Simulation summary

1. PtCa₄ (space group Pm3̄m, #221): HISS theoretical band gap 0.00 eV
2. InGaZnO4 (space group R3m): GGA-PBEsol theoretical band gap 1.15 eV [expt.: InGaZnO4 (R-3m): band gap 3.27 eV (powder, optical gap)]
3. fluorite-type nickel disilicide, uniaxially strained by +3% along [110], zero transverse strain: BEEF-vdW theoretical band gap 0.00 eV
4. TiHf₂Mg₂ (space group I4/mmm, #139): HSE theoretical band gap 0.00 eV
5. Ga₂InAs₃ (space group C2/m, #12), in the InGa₂P₃ lattice: BLYP (remark: doubtful: the gap is so narrow that the bands may be crossed or inverted) theoretical band gap 0.10 eV
6. aluminium monoxycarbide (space group R3̄m, #166), P = 3 GPa: B3PW91 theoretical band gap 2.25 eV
7. In₃KAs₂Te₂ (space group P4̄m2, #115): HSE theoretical band gap 0.89 eV
8. Cd₂Si₂P₃As (space group C2, #5): r²SCAN theoretical band gap 1.53 eV
9. CaO3 (space group Aea2), +0.5% biaxial strain in the (001) plane: PBE0 theoretical band gap 5.37 eV
10. InPt₂Mg (space group Pmm2, #25): BEEF-vdW theoretical band gap 0.00 eV
11. Sn₂NiAuPd (space group P3m1, #156), +1% biaxial strain in (101̄0), no Poisson relaxation: GGA-PBEsol theoretical band gap 0.00 eV
12. Al₃BAs₄ (space group Amm2, #38): HSE12s theoretical band gap 1.19 eV
13. RbSe (space group Immm), on the lattice of KSe: GGA-PBEsol theoretical band gap 1.01 eV
14. GeGa₄STe₆ (space group P3̄m1, #164): LDA theoretical band gap 0.00 eV
15. HfNb2N (space group P4/nmm), +2% biaxial strain in the (001) plane: GGA-PBEsol theoretical band gap 0.00 eV
16. InTaS₂ (space group P6̄m2, #187): GGA-PBEsol theoretical band gap 0.00 eV